Computed values

Calculations on Sn2Ge3Si3 in R3m with GGA-PBEsol yield a compression modulus of 66 GPa.

With HSE06 hybrid DFT, we obtain for Cu6SnSb in Fm-3m an electronic DOS in a window of about ±0.2 eV centered on the Fermi energy of 0.284 states/eV per atom.

When BeO (bromellite, P63mc) at ambient pressure is measured, the highest zone-centre phonon is 1097 cm⁻¹ (Raman). With GGA-PBEsol, we obtain for BeO (beryllium monoxide) in P6₃/m (at 6 GPa) (remark: without LO-TO splitting) an ω_max(Γ) of 1084 1/cm.

Measurements on unstrained SrO (Fm-3m) find a highest zone-centre phonon of 224.2 cm⁻¹ (TO mode). Calculations on NaCl-type strontium monoxide (-1.6% uniaxial strain along [111]) with r2SCAN meta-GGA (remark: without LO-TO splitting) yield an ω_max(Γ) of 219 1/cm.

Calculations on Tl₃VO₄ (thallium(I) orthovanadate) in Imm2 with DFT-LDA yield a theoretical band gap of 2.39 eV.

With HSE06 hybrid DFT, we obtain for PbSi₃C₃Sn in Pm (+2% biaxial strain in the (001) plane) an electronic DOS in a window of about ±0.2 eV centered on the Fermi energy of 0.232 states/eV per atom, an E(ε) − E(0) of 9.412 meV atom⁻¹ and an avg. in-plane stress (+ = tension) of 4.809 GPa.

Calculations on aluminum lanthanum ruthenium germanide (AlLaRu₂Ge₂) in P4mm with PET-OMat-S (machine-learned potential) yield a single-crystal elastic constant C11 of 188.8 GPa, a single-crystal elastic constant C12 of 66.10 GPa, a single-crystal elastic constant C13 of 43.93 GPa, a single-crystal elastic constant C33 of 90.61 GPa and a single-crystal elastic constant C44 of -15.27 GPa.

With r2SCAN meta-GGA, we obtain for potassium tantalum nitride (KTaN₂) in I-42d a volume of 18.4 Å^3/atom.

With DFT-LDA, we obtain for Pt₂Au intermetallic in Immm (remark: doubtful: it includes the strain energy of another functional's geometry) a formation energy per atom of 0.11 eV atom⁻¹.

Calculations on Ta4NiIr7 in C2/m (-1% biaxial strain in the (001) plane) with OFR2 yield a theoretical band gap of 0.00 eV.

With GGA-PBEsol, we obtain for yttrium gallium silicide (YGa₂Si₂) in P-3m1 a compression modulus of 81 GPa.

Calculations on AgZnPO₄ (silver zinc phosphate) in I-4 (-1.6% biaxial strain in the (001) plane) with r2SCAN meta-GGA yield a lowest zone-center optical phonon frequency (negative if imaginary) of 79.65 1/cm, a one-third of the trace of the high-frequency dielectric tensor of 2.903, a long-wavelength refractive index n∞ averaged over polarisation directions of 1.704 and a birefringence Δn (ne − no) of 0.000.

With r2SCAN meta-GGA, we obtain for potassium scandium telluride (KScTe₂) in P6₃/mmc an electron effective mass of 0.68 m_0.

With r2SCAN meta-GGA, we obtain for strontium iron oxide (Sr₃Fe₂O₅) in Immm a lowest zone-center optical phonon frequency (negative if imaginary) of 87.25 1/cm.

Calculations on BaRhSiO₆ in P312 with GGA-PBEsol (remark: doubtful) yield a compression modulus of 108 GPa.

Calculations on LuMoO4Br in P-1 (+1.6% uniaxial strain along [001], other dimensions held) with r2SCAN meta-GGA yield a lowest zone-center optical phonon frequency (negative if imaginary) of 52.71 1/cm.